BaZrAg2Sb4 [P4mm] | PW91 | density of states within about 0.2 eV of the Fermi level 0.372 states/eV per atom
Pb₂Sn₄S₃Se₃ [Pm] | rSCAN | volume 27 Å³/atom
SbNbS₄ [Cm] | PBEsol (remark: doubtful: it includes the strain energy of another functional's geometry) | formation energy -0.5 eV/atom
MgIn₂Si₂ [P4mm] | PBEsol | formation energy 0.4 eV/atom
CsFeS₂ [Immm] | B3LYP | calculated smallest direct gap 2.941 eV | largest spin moment on one atom 3.440 μB
cubic perovskite SrTiO₃ | GW (G0W0@PBE) | calculated band gap 3.2 eV [lab value: band gap = 3.25 eV (perovskite, ellipsometry)]
TlNiO2 [P63/mmc] | PBE+U | lattice constant a 3.194 Å | lattice constant c 25.31 Å
Ag₂CdHgAs₂S₆ [P1] | PBEsol | formation energy -0.2 eV/atom